| formula | symmetry | system | method | remark | cell volume per atom [Å³ per atom] | experiment |
|---|---|---|---|---|---|---|
| Ba2CrNbSO5 | I4mm, #107 | - | r²SCAN | not the ground state | 14.8 | - |
| InF (indium monofluoride) | I4/mmm, #139 | - | rVV10 | - | 23.6 | - |
| Co3CuAl4 | P4/mmm | - | r²SCAN | - | 11.6 | - |
| Cu4SeO | P-43m | - | BLYP | - | 19.1 | - |
| PdCu2 | I4/mmm, #139 | - | optPBE-vdW | - | 13.3 | - |
| VS2 | P63mc | - | rVV10 | - | 17.9 | - |
| MgScPtCu | F-43m, #216 | - | r²SCAN | - | 16.3 | - |
| SnPbGe3Si3 | Pm, #6 | - | HSE12s | - | 24.8 | - |
| CaHfSe3 | P-1, #2 | - | r²SCAN | - | 27.3 | - |
| CuIn4AlTe8 | P-42m | - | PBEsol | - | 32.9 | - |
| ordered Al2S2Te0.5Se0.5 | Cm, #8 | -3% biaxial strain in the (100) plane | HSE06+D3(BJ) | - | 20.2 | - |
| CdCN2 (cadmium cyanamide) | R-3m, #166 | +0.75% uniaxial strain along [11-20] | r²SCAN | - | 13.3 | unstrained CdCN2 (R-3m): volume 13.10 Å³/atom (diffraction) |
| Sr2AsCl | R-3m, #166 | - | LDA | - | 28.8 | - |
| Al3B3P4As2 | P3m1, #156 | - | PET-OMAD-S (machine-learned potential) | - | 16.5 | - |
| ordered Mg0.2Cd0.8Te | R3m, #160 | - | HSE06 | - | 35.0 | - |
| ordered In0.8Al0.2P0.8Sb0.2 | Imm2, #44 | -0.75% uniaxial strain along [010] | PBEsol | - | 25.8 | - |